Calculated properties

NaBaTi2O6 (P4/mmm) by SevenNet-0 (machine-learned potential) (remark: without LO-TO splitting) → highest Γ-point phonon frequency 690 1/cm
MgIrZn (Amm2) by PET-MAD-S 1.6 (machine-learned potential) (remark: without LO-TO splitting) → highest Γ-point phonon frequency 340 1/cm
Ga₃AlPAs₃ (Amm2) by r2SCAN (remark: without LO-TO splitting) → highest Γ-point phonon frequency 381 1/cm
MgO (Fm-3m) by PBEsol (remark: without LO-TO splitting) → highest Γ-point phonon frequency 388 1/cm; vs observed: highest zone-centre phonon 396 cm⁻¹ (rocksalt, single crystal, 300 K, infrared spectroscopic ellipsometry)
GaAl₃P₂As₂ (Amm2) by PBEsol (remark: without LO-TO splitting) → highest Γ-point phonon frequency 418 1/cm
Pb₃ZnS₃Te (R3m) by PBEsol (remark: without LO-TO splitting) → highest Γ-point phonon frequency 294 1/cm
CdCo₂P₂ (I4/mmm), -0.75% biaxial strain in the (100) plane by r2SCAN (remark: without LO-TO splitting) → highest Γ-point phonon frequency 470 1/cm
β-Sn (I41/amd) by r2SCAN (remark: without LO-TO splitting) → highest Γ-point phonon frequency 126 1/cm; vs observed: highest zone-centre phonon 126.6 cm⁻¹ (β-Sn, Γ5 mode, zero-pressure value of fit to pressure data, Raman spectroscopy)
MgSc2Se (R-3m) by PBEsol (remark: without LO-TO splitting) → highest Γ-point phonon frequency 278 1/cm
Ti₅WZn₂ (I4/mmm) by PET-OMat-S (machine-learned potential) (remark: without LO-TO splitting) → highest Γ-point phonon frequency 237 1/cm
NiAs-type IrSb, +3.6% uniaxial strain along [1-100], other dimensions held by MACE-MPA-0 (machine-learned potential) (remark: without LO-TO splitting) → highest Γ-point phonon frequency 153 1/cm
InAl₂N₃ (Imm2), +2.4% biaxial strain in the (001) plane by r2SCAN (remark: without LO-TO splitting) → highest Γ-point phonon frequency 707 1/cm
inverse perovskite Sc₃InN, -1.2% uniaxial strain along [110] by PET-OMat-S (machine-learned potential) (remark: without LO-TO splitting) → highest Γ-point phonon frequency 479 1/cm
V₂Cu₃ (I4/mmm), on the lattice of V2Co3 by PBEsol (remark: without LO-TO splitting) → highest Γ-point phonon frequency 327 1/cm
Sc₃GaInN₅ (Imm2) by r2SCAN (remark: without LO-TO splitting) → highest Γ-point phonon frequency 657 1/cm
Fe₅Ni (P4/mmm), +3% uniaxial strain along [001] by PBEsol (remark: not the ground state; without LO-TO splitting) → highest Γ-point phonon frequency 311 1/cm